| formula | symmetry | system | functional | remark | result | experimental value |
|---|---|---|---|---|---|---|
| GeSi2N4 | R3m | C substituting for N (site 3 of 4), 1 in 16 | PBE+D3 | doubtful: it includes the strain energy of another functional's geometry | energy of substitution 3.6 eV | - |
| rutile TiO2 | P42/mnm | (100) surface, 9.2 Å film | rSCAN | - | calculated direct gap E$_g$,dir 2.831 eV | bulk TiO2 (rutile, P42/mnm): smallest direct gap 3.2 eV |
| Al$_3$ScY$_2$La$_2$O$_{12}$ | P$\bar{4}$, No. 81 | - | DFT-PBEsol | - | density 5.870 g/cm3; average nearest-neighbour interatomic distance 1.990 Å; a-axis length 5.343 Å; c-axis length 7.665 Å; average bond length from Al to its 6 closest atoms 1.903 Å; average bond length from Sc to its 6 closest atoms 2.032 Å | - |
| rock-salt CaTe (110) surface | - | 8.9 Å thin film | PBE+D3(BJ) | - | electron affinity 2.9 eV | CaTe (Fm-3m): electron affinity 3.53 eV (temperature dependence of conductivity and thermionic emission) |
| AlAu$_2$Mg (10$\bar{1}$0) surface | P6$_3$/mmc, No. 194 | 7.6 Å thin film | DFT-PBE | - | average nearest-neighbour interatomic distance 2.649 Å; distance between the top and bottom atomic planes of the slab 6.174 Å; minimum atomic pair distance r$_{min}$ 2.567 Å | - |
| Co$_4$Pt$_2$PdNiO$_8$ | C2/m, No. 12 | - | HSEsol | doubtful: a missing or small moment may come from starting with too little spin, or none | largest local magnetic moment (spin contribution) 0.001 μ_B | - |
| AlGa$_2$InO$_6$ | R3, No. 146 | neutral missing Al atom, 40-atom cell, μ$_i$ = μ$_i$(pure element) | DFT-r2SCAN | - | E$_{form}$ 13.5 eV | - |
| BaGeO3 | P212121 | (001) surface, 12.8 Å film | DFT-r2SCAN | - | ionisation energy 5.4 eV | - |